Calculated properties

At the HSE06 level, Li$_{2}$C$_{2}$O$_{4}$ (No. 14) shows a calculated smallest direct band-gap energy E$_{g}$,dir of 5.34 eV and a bandgap calculated with spin–orbit coupling (SOC) of 5.33 eV.
According to GW (G0W0@r2SCAN), wolframite-type NiMoO4 (P2/c) has a calculated smallest direct band-gap energy E$_{g}$,dir of 2.79 eV, a bandgap calculated with spin–orbit coupling (SOC) of 2.70 eV, a VBM quasiparticle weight Z of 0.67 and a quasiparticle weight at the conduction band minimum of 0.72. Experiment gives NiMoO4 (P2/c) a band gap of 1.7 eV (polycrystal, 295 K, optical reflectance edge).
According to r²SCAN, LiAgSnCl$_{6}$ (No. 163) has a calculated smallest direct band-gap energy E$_{g}$,dir of 2.01 eV and a bandgap calculated with spin–orbit coupling (SOC) of 1.99 eV.
At the HSE06 level, CsNpTe$_{2}$ (No. 166) shows a calculated smallest direct band-gap energy E$_{g}$,dir of 1.66 eV.
According to HSE06, Na$_{2}$CdUCl$_{8}$ (No. 10) has a calculated smallest direct band-gap energy E$_{g}$,dir of 3.27 eV.
At the r2SCAN+rVV10 level, K$_{4}$HfS$_{4}$ (No. 2) shows a calculated smallest direct band-gap energy E$_{g}$,dir of 3.55 eV and a bandgap calculated with spin–orbit coupling (SOC) of 3.50 eV.
According to GW (G0W0@HSE06), AuSnAs (No. 5) has a calculated smallest direct band-gap energy E$_{g}$,dir of 0.82 eV, a VBM quasiparticle weight Z of 0.79 and a quasiparticle weight at the conduction band minimum of 0.79.
At the HSE06 level, Ag$_{3}$AmS$_{3}$ (No. 148) shows a calculated smallest direct band-gap energy E$_{g}$,dir of 0.77 eV.
According to r2SCAN+rVV10, La$_{7}$ZnCl$_{12}$ (No. 148) has a calculated smallest direct band-gap energy E$_{g}$,dir of 0.23 eV.
According to HSE06, PdZrF$_{6}$ (No. 148) has a calculated smallest direct band-gap energy E$_{g}$,dir of 4.40 eV.
At the r2SCAN+rVV10 level, K3Pr2AcSe6 (C2/m) (remark: 4f levels left out) shows a calculated smallest direct band-gap energy E$_{g}$,dir of 2.66 eV, a bandgap calculated with spin–orbit coupling (SOC) of 2.23 eV and a calculated SOC-corrected minimum direct gap of 2.60 eV.
At the HSE06 level, RaMg$_{2}$Se$_{3}$ (No. 71) shows a calculated smallest direct band-gap energy E$_{g}$,dir of 2.92 eV, a bandgap calculated with spin–orbit coupling (SOC) of 2.60 eV and a calculated SOC-corrected minimum direct gap of 2.85 eV.
According to HSE06, CdO (No. 160) has a calculated smallest direct band-gap energy E$_{g}$,dir of 1.06 eV, a bandgap calculated with spin–orbit coupling (SOC) of 1.04 eV and a calculated SOC-corrected minimum direct gap of 1.04 eV. In experiments on CdO (Fm-3m), the smallest direct gap is 2.3 eV (approximate) and the optical gap is 2.2 eV.
At the HSE06 level, C$_{12}$H$_{24}$Br$_{8}$Fe$_{3}$N$_{24}$ (No. 147) shows a calculated smallest direct band-gap energy E$_{g}$,dir of 2.35 eV.
At the HSE06 level, Al$_{4}$TiO$_{8}$ (No. 12) shows a calculated smallest direct band-gap energy E$_{g}$,dir of 4.19 eV and a bandgap calculated with spin–orbit coupling (SOC) of 4.16 eV.
According to HSE06, LiInTeS (No. 9) has a calculated smallest direct band-gap energy E$_{g}$,dir of 2.40 eV, a bandgap calculated with spin–orbit coupling (SOC) of 2.30 eV and a calculated SOC-corrected minimum direct gap of 2.30 eV.
According to HSE06, Li$_{3}$Tb$_{2}$HoSe$_{6}$ (No. 12) (remark: 4f levels left out) has a calculated smallest direct band-gap energy E$_{g}$,dir of 2.93 eV.
According to HSE06, Cu2NiAlS4 (C2) has a calculated smallest direct band-gap energy E$_{g}$,dir of 0.39 eV.
According to HSE06, ZnPdGaO$_{4}$ (No. 12) has a calculated smallest direct band-gap energy E$_{g}$,dir of 1.51 eV.
At the HSE06 level, Li$_{3}$LuI$_{6}$ (No. 5) shows a calculated smallest direct band-gap energy E$_{g}$,dir of 4.40 eV, a bandgap calculated with spin–orbit coupling (SOC) of 3.95 eV and a calculated SOC-corrected minimum direct gap of 4.24 eV.
According to HSE06, TbTmS$_{2}$Br$_{2}$ (No. 25) (remark: 4f levels left out) has a calculated smallest direct band-gap energy E$_{g}$,dir of 3.75 eV.
At the r2SCAN+U+rVV10 level, CoAsO$_{4}$ (No. 12) shows a calculated smallest direct band-gap energy E$_{g}$,dir of 3.16 eV.
According to HSE06, B6Sb (R-3m) has a calculated smallest direct band-gap energy E$_{g}$,dir of 3.18 eV, a bandgap calculated with spin–orbit coupling (SOC) of 2.89 eV and a calculated SOC-corrected minimum direct gap of 3.18 eV.
At the HSE06 level, RbBiNiCl$_{6}$ (No. 149) shows a calculated smallest direct band-gap energy E$_{g}$,dir of 4.08 eV and a bandgap calculated with spin–orbit coupling (SOC) of 3.91 eV.
At the HSE06 level, KH$_{2}$ICl$_{8}$ (No. 2) shows a calculated smallest direct band-gap energy E$_{g}$,dir of 2.79 eV, a bandgap calculated with spin–orbit coupling (SOC) of 2.49 eV and a calculated SOC-corrected minimum direct gap of 2.53 eV.
At the HSE06 level, Tl$_{3}$LaPr$_{2}$Te$_{6}$ (No. 12) (remark: 4f levels left out) shows a calculated smallest direct band-gap energy E$_{g}$,dir of 1.93 eV, a bandgap calculated with spin–orbit coupling (SOC) of 0.98 eV and a calculated SOC-corrected minimum direct gap of 1.78 eV.
At the HSE06 level, Cs$_{2}$ThW$_{3}$O$_{12}$ (No. 166) shows a calculated smallest direct band-gap energy E$_{g}$,dir of 3.50 eV, a bandgap calculated with spin–orbit coupling (SOC) of 3.17 eV and a calculated SOC-corrected minimum direct gap of 3.17 eV.
At the r²SCAN level, francium copper zirconium sulfide (FrCuZrS3) (Cmcm) shows a calculated smallest direct band-gap energy E$_{g}$,dir of 0.87 eV, a bandgap calculated with spin–orbit coupling (SOC) of 0.87 eV and a calculated SOC-corrected minimum direct gap of 0.87 eV.
According to HSE06, LiAlGeS$_{4}$ (No. 82) has a calculated smallest direct band-gap energy E$_{g}$,dir of 4.21 eV and a bandgap calculated with spin–orbit coupling (SOC) of 3.82 eV.
According to HSE06, Tl$_{4}$Zn$_{3}$F$_{10}$ (No. 139) has a calculated smallest direct band-gap energy E$_{g}$,dir of 4.81 eV, a bandgap calculated with spin–orbit coupling (SOC) of 4.62 eV and a calculated SOC-corrected minimum direct gap of 4.62 eV.
At the HSE06 level, BaTiPoO$_{6}$ (No. 163) shows a calculated smallest direct band-gap energy E$_{g}$,dir of 2.86 eV, a bandgap calculated with spin–orbit coupling (SOC) of 2.85 eV and a calculated SOC-corrected minimum direct gap of 2.89 eV.
According to HSE06, Rb$_{3}$Ca$_{2}$PuO$_{6}$ (No. 12) has a calculated smallest direct band-gap energy E$_{g}$,dir of 3.20 eV.